Simulation summary

Q: What does PBEsol+SOC give for rhombohedral MnS2 [R-3m] (under biaxial strain of +3.6% in the (0001) plane)?
A: The maximum site-projected spin moment is 3.019 Bohr magnetons and the maximum absolute local orbital moment is 0.002 Bohr magnetons.
Measurements on unstrained MnS2 (pyrite, Pa-3) find an ordered moment of 5 μB (for Mn).

Task: estimate the MS-B86bl result for AgInGeTe2S2 [C2].
Answer: E_f -0.24 eV per atom

Q: What does HISS give for Hf2Nb2Al3 [P6/mmm]?
A: The calculated band gap E_g is 0.00 eV.

Q: What does rVV10 give for triclinic N4IBr3Cl4 [P-1]?
A: The V/N is 27.6 Å^3/atom.

Q: What does optB88-vdW give for YCuSnSe2S [Cc] (remark: doubtful: it includes the strain energy of another functional's geometry)?
A: The energy relative to the composition-weighted average of YCuSnS3 and YCuSnSe3 in their Ama2 forms is 2.682 meV per atom.

Task: estimate the MS-B86bl result for La2ZnTiO6 [R-3].
Answer: V/N 12.6 Å^3/atom
As measured, La2ZnTiO6 (P21/c) has a volume of 12.33 Å³/atom (diffraction).

Q: What does PBEsol on HSE06 bands with spin–orbit coupling give for hexagonal NaIrS2 [P6_3/mmc]?
A: The electron mobility (directional average, 300 K) is 126.5 cm² V⁻¹ s⁻¹, the electron mobility in the ab plane at 300 K is 148.2 cm² V⁻¹ s⁻¹, the c-axis electron mobility at 300 K is 83.21 cm² V⁻¹ s⁻¹, the isotropically averaged hole mobility (T = 300 K) is 15.88 cm² V⁻¹ s⁻¹, the basal-plane μ_p at 300 K is 17.93 cm² V⁻¹ s⁻¹ and the hole mobility parallel to c at T = 300 K is 11.77 cm² V⁻¹ s⁻¹.

Task: estimate the r²SCAN result for Ca2AgO6I [R3] (+4.5% uniaxial strain along [1-100]).
Answer: zero-frequency electronic refractive index (directional average) 1.948